Calculated properties

With r2SCAN+rVV10, we obtain for Ga(OH)3 (Cc) (no spin) a volume of 7.1 Å³/atom.

Calculations on monoclinic Bi₂AlS₄Cl (C2/m) with HSE06+D3 yield a volume of 20.9 Å³/atom.

Calculations on γ-In2Se3 (P61) with r2SCAN yield a volume of 29.9 Å³/atom. Measurements on it find a volume of 28.22 Å³/atom (diffraction).

Calculations on orthorhombic potassium cadmium scandium telluride KCdScTe₃ (Cmcm) with r2SCAN yield a volume of 33.0 Å³/atom.